crystal & space group & system & experiment & functional & result \\
\hline
In$_{2}$O$_{16}$Rb$_{2}$Te$_{6}$ & P$\bar{1}$, triclinic & geometry optimized with r2SCAN & - & QSGW with the vertex & calculated E$_{g}$ 5.8 eV \\
Fe$_{2}$GaMn & Fm$\bar{3}$m, cubic & - & - & r2SCAN+rVV10 & formation energy -0.1 eV/atom \\
rutile-type osmium(IV) oxide & - & - & volume 10.75 Å³/atom (diffraction) & vdW-DF3-opt2 & atomic volume 11 A^3/atom \\
wolframite-type iron(II) tungstate & - & - & - & r2SCAN+D4 & calculated E$_{g}$ 0.4 eV \\